First-principles data

When orthorhombic barium titanium tin oxide Ba$_{2}$TiSnO$_{6}$ [#25] (+1% isotropic strain within the (010) plane) is calculated with DFT (PBE), the energy relative to the unstrained cell is 1.777 meV/atom and the mean in-plane stress, positive in tension is 2.191 GPa.

When orthorhombic Ni-Cu compound NiCu$_{2}$ [#71] is calculated with DFT (PBEsol), the lattice constant a is 2.492 Å, the lattice constant b is 3.540 Å, the lattice constant c is 7.497 Å, the density is 9.327 g/cm³ and the mean distance to the nearest neighbour is 2.485 Å.

When a sheet of MoReS$_{2}$Se$_{2}$ (uniaxially strained in-plane by +4.5%, normal to a shortest lattice vector) is calculated with DFT (PBEsol), the density of states within about 0.2 eV of the Fermi level is 0.498 states/eV per atom, the energy relative to the unstrained cell is 14.78 meV/atom and the uniaxial stress, positive in tension is 3.553 N/m.

When rock-salt calcium monosulfide [#225] is calculated with GW (G₀W₀@PBE), the theoretical band gap is 4.29 eV. As measured, it has a band gap of 4.41 eV.

We ran DFT (PBE) on tetragonal Ru-Cu-Al compound RuCuAl [#107] and found that its density of states within about 0.2 eV of the Fermi level is 0.998 states/eV per atom and its mean Fermi velocity is 2.882 10⁵ m/s.

When trigonal TiMo$_{3}$CN$_{3}$ [#156] is calculated with DFT (r2SCAN), the lattice constant a is 2.876 Å, the lattice constant c is 11.21 Å, the density is 8.059 g/cm³, the mean distance to the nearest neighbour is 2.155 Å, the shortest distance from Mo to its first shell of neighbours is 2.138 Å and the longest distance from Mo to its first shell of neighbours is 2.248 Å.

When RbNbO3 [P4mm] is calculated with hybrid DFT (HSE06), the theoretical band gap is 2.91 eV.

We ran DFT (PBEsol) on CuPt-ordered In$_{0.5}$Ga$_{0.5}$Sb (1 GPa) and found that its volume is 31.0 Å³ per atom.

When monoclinic WHf$_{2}$SiO$_{8}$ [#6] is calculated with DFT (r2SCAN) (remark: doubtful: the gap is so narrow that the bands may be crossed or inverted), the theoretical band gap is 0.08 eV.

We ran DFT (PBEsol) on monoclinic ordered PbSe$_{0.6}$Te$_{0.4}$ [#12] (-1.6% isotropic strain within the (0001) plane) and found that its volume is 29.9 Å³ per atom.

We ran DFT (r2SCAN) on orthorhombic lanthanum scandium oxide (+1.5% [100] uniaxial strain) and found that its theoretical smallest direct gap is 4.472 eV. In experiments on unstrained LaScO3 (Pnma), the band gap is 6.0 eV (onset of optical conductivity).

We ran PBE+U on Co2VP2O9 [I4cm] and found that its volume is 13.4 Å³ per atom.

When tetragonal strontium titanium ruthenium oxide Sr$_{2}$TiRuO$_{6}$ [#87] (+1.6% isotropic strain within the (001) plane) is calculated with DFT (PBEsol) (remark: doubtful), the strain normal to the (001) plane is -0.914 %.

When orthorhombic scandium gallium zinc oxide ScGaZnO$_{4}$ [#74] is calculated with DFT (PBEsol), the density is 5.208 g/cm³, the mean distance to the nearest neighbour is 2.005 Å, the lattice constant a is 5.978 Å, the lattice constant b is 6.115 Å, the lattice constant c is 8.516 Å and the mean distance from the Sc site to its 6 nearest neighbours is 2.089 Å.

We ran DFT (PBEsol) on orthorhombic ordered SrZr$_{0.5}$Hf$_{0.5}$O$_{3}$ [#25] and found that its density is 6.427 g/cm³, its mean distance to the nearest neighbour is 2.166 Å, its lattice constant a is 4.105 Å, its lattice constant b is 8.215 Å, its lattice constant c is 4.144 Å and its mean distance from the Hf site to its 5 nearest neighbours is 2.044 Å.

We ran DFT (PBE) on MgLa2O4 [I4/mmm] (+0.8% uniaxial strain along [110]) and found that its electron effective mass is 0.57 electron masses.